DFT results

Sn3SSe5 [P3m1] by DFT-r2SCAN => calculated E_g (direct) 1.093 eV; vs experiment: Sn3SSe5 (alloy, P-3m1): optical gap 1.41 eV (300 K, piezoreflectance)